DFT results

We ran GGA-PBEsol on a neutral V vacancy in VNiP (P-62m) (27-atom cell, from the pure elements) and found that its defect formation energy is 1.36 eV.
We ran HSE on a Na atom occupying a Ru lattice site (NaRu) in Al2Ru (I4/mmm) (site fraction 1/9) and found that its substitution energy is 5.43 eV.
We ran revM06 on an I atom occupying a Br lattice site (IBr) (2-fold site) in Br6NaRb2Sc (I4/m) (site fraction 1/30) and found that its calculated widest gap near the Fermi level is 6.284 eV and its calculated gap between filled and empty levels is 6.284 eV.
We ran HSE on CaGa6NiPd3 (P-6m2) and found that its energy of formation is -0.65 eV per atom.
We ran r²SCAN on Y substituting for Sc (site 2 of 2) in Sc8GeAs5 (I-4) (1 in 16) and found that its lattice constant a is 8.219 Å, its lattice constant c is 8.198 Å, its mean distance from the doped site to its 9 nearest neighbours is 2.997 Å and its change in volume per atom is 1.460 %.
When a Sn atom occupying a Mg lattice site (SnMg) in LaMg2Pt2 (P2/m) (site fraction 1/12) is calculated with HSE, the density of states within about 0.4 eV of the Fermi level is 0.429 states/eV per atom.
We ran HISS on the (100) surface of TiPt3 (I4/mmm) (9.7 Å film) and found that its work function is 4.67 eV. In the lab, TiPt3 (Pm-3m) shows a work function of 5.02 eV (single crystal, (111) face, ultraviolet photoelectron spectroscopy).
When a Pt atom occupying a Ni lattice site (PtNi) in ILi2NiO6 (R3) (site fraction 1/4) is calculated with PBEsol+DMFT, the largest lasting moment of a d shell in the paramagnet is 1.593 μB and the largest instantaneous moment of a d shell is 1.745 μB.
When a neutral vacant Br site (VBr) in a sheet of AgBrCl (36 atoms per supercell) is calculated with HSE (remark: doubtful: the run may have ended in a false, metastable or unconverged electronic or spin state), the density of states within about 0.4 eV of the Fermi level is 0.628 states/eV per atom.
When the (100) facet of Al2MoO6 (P42/mnm) (film thickness 9.0 Å) is calculated with GGA-PBEsol, the surface energy is 1.18 J/m².
We ran r²SCAN on the (100) facet of Al2Pd8Sb (C2/m) (film thickness 6.6 Å) and found that its mean distance to the nearest neighbour is 2.531 Å, its distance between the film's outermost nuclei is 5.036 Å and its shortest distance between two atoms is 2.442 Å.
When a neutral La vacancy in LaPt3Sn (P4mm) (30-atom cell) is calculated with GGA-PBEsol, the density of states within about 0.4 eV of the Fermi level is 0.411 states/eV per atom.
When Ge5Te6 (C2/m) is calculated with GGA-PBEsol, the volume is 26.3 Å³ per atom.
We ran HSE on a Rb atom occupying a Ba lattice site (RbBa) (10-fold site) in AlBa3O5 (I4/mcm) (site fraction 1/24) and found that its substitution energy is 5.18 eV.
We ran PET-OMat-S (machine-learned potential) on FePdZr2 (P4/mmm) (remark: doubtful: it relaxed to a cell whose proportions differ from the given one's by over 8%; without LO-TO splitting) and found that its top optical phonon is 198 cm⁻¹.
We ran HSE06+D3(BJ) on a sheet of ZnBi2F12 (P-1) (2 layers) and found that its ionization potential is 12.18 eV.